At the rVV10 level, CH₇P₇O₄ (Pc) (biaxial ε_∥ = +2%, (100) plane) shows a cell volume per atom of 15.1 Å³/atom.
According to DFT (r2SCAN), AgCu₄NiAl₂ (Pm) has a cell volume per atom of 12.6 Å³/atom.
According to PBEsol+DMFT, CsV2S2O (P4/mmm) has a largest long-lived d-shell local moment in the paramagnetic state of 2.143 μB and a largest equal-time local magnetic moment of any d shell of 2.494 μB.
At the rev-vdW-DF2 level, C2N2S3 (Pnma) (at 4 GPa) shows a reciprocal of the direction-averaged inverse hole effective mass of 2.035 m_0.
According to DFT (r2SCAN), Ag₂MnWO₆ (R3) has a photon energy at which the absorption coefficient reaches 10 μm⁻¹ of 2.048 eV, an optical reflectivity at a wavelength of 589 nm of 28.85 %, a refractive index at 589 nm of 3.235, an extinction coefficient at 589 nm of 0.502, a refractive index at 193 nm of 1.631 and an extinction coefficient at 193 nm of 1.056.
According to DFT (LDA), MnGa2S4 (P-3m1) (remark: not the ground state) has a D(E) averaged from about 0.2 eV below to about 0.2 eV above E_F of 0.267 states/eV per atom, a spin polarization around the Fermi energy of 32.15 % and a highest spin magnetic moment among all atomic sites of 4.038 μB.
At the MACE-MPA-0 (machine-learned potential) level, ordered NiGe₀.₅Si₀.₅ (P2₁) shows a G_H of 44.59 GPa, a Young's modulus (Voigt–Reuss–Hill average) of 122.2 GPa, a polycrystalline Poisson's ratio ν (Hill average) of 0.370, a speed of sound (longitudinal, polycrystalline) of 5.373 km/s, a speed of sound (shear waves, polycrystal) of 2.441 km/s and a θ_D from the mean sound velocity of 356.9 K.
According to DFT-PBEsol, KLiZn3O4 (Cm) (+0.5% biaxial strain in the (001) plane) has a cell volume per atom of 12.3 Å³/atom.
According to DFT-PBEsol, AgCeCu₂ (P6₃/mmc) has a ΔH_f of -0.04 eV/atom.
According to DFT (LDA), TaTi₂Si₃C₆ (P3m1) has a ΔH_f of 0.00 eV/atom.
According to DFT-PBEsol, Y₂Pt₄ZnGa₃ (P4̄m2) has a D(E) averaged from about 0.2 eV below to about 0.2 eV above E_F of 0.428 states/eV per atom.
At the DFT-PBEsol level, Mg₂CdSnSe₄ (Pmm2) shows a softest optical mode frequency at q = 0 (negative if unstable) of 49.53 cm⁻¹.
At the TASK level, NaC₉H₇O₇ (P1̄) (-1% strain applied along the [001] axis) shows a computed direct gap E_g,dir of 4.011 eV.
According to DFT (r2SCAN), InBi (P4/nmm) has a cell volume per atom of 31.5 Å³/atom. Measurements on it find a volume of 29.88 Å³/atom (diffraction).
According to PBEsol+DMFT, PtNi7 (Cmmm) (+0.8% biaxial strain in the (001) plane) has a largest long-lived d-shell local moment in the paramagnetic state of 0.329 μB, a largest equal-time local magnetic moment of any d shell of 1.047 μB and a mass enhancement m*/m of 2.140.
At the r2SCAN+D3(BJ) level, C₄S₆ (P2₁/c) shows a cell volume per atom of 19.0 Å³/atom. When it is measured, the volume is 19.03 Å³/atom (293 K, diffraction).
At the DFT (r2SCAN) level, wolframite-type GaTaO₄ (biaxial ε_∥ = -1%, (010) plane) shows an average electron effective mass of 0.93 m_0.
At the DFT (r2SCAN) level, RuFe₃Ga₄ (P4/mmm) (remark: doubtful: it relaxed to a cell whose proportions differ from the given one's by over 8%) shows a ΔH_f of -0.06 eV/atom.
According to DFT (r2SCAN), AgGa₆Sn (P4/mmm) has a ΔH_f of 0.16 eV/atom.
At the PET-OMat-S (machine-learned potential) level, NbFeIrNi (Pmmm) shows a G_H of 108.1 GPa, a Young's modulus (Voigt–Reuss–Hill average) of 274.4 GPa, a polycrystalline Poisson's ratio ν (Hill average) of 0.270, a speed of sound (longitudinal, polycrystalline) of 5.293 km/s, a speed of sound (shear waves, polycrystal) of 2.972 km/s and a θ_D from the mean sound velocity of 412.9 K.
According to HISS, MgSc₅Mn₃Ni₃ (Imm2) has a D(E) averaged from about 0.4 eV below to about 0.4 eV above E_F of 0.251 states/eV per atom, a spin polarization around the Fermi energy of 82.19 % and a highest spin magnetic moment among all atomic sites of 4.241 μB.
According to DFT-PBEsol, Hf3FeRh2 (P4/mmm) has a ΔH_f of -0.68 eV/atom.
At the r2SCAN+D3(BJ) level, C₂₈H₂₄N₂O₄S₄ (P1̄) (3 GPa) shows a unit-cell parameter a of 4.467 angstrom, a cell length b of 10.54 angstrom, a c-axis lattice parameter of 12.14 angstrom, a mass density of 1.769 g cm⁻³, a mean NN distance of 1.200 angstrom and a shortest H nearest-neighbour distance of 1.077 angstrom.
At the DFT-PBEsol level, FePt₆Cu (I4/mmm) shows a cell volume per atom of 14.2 Å³/atom.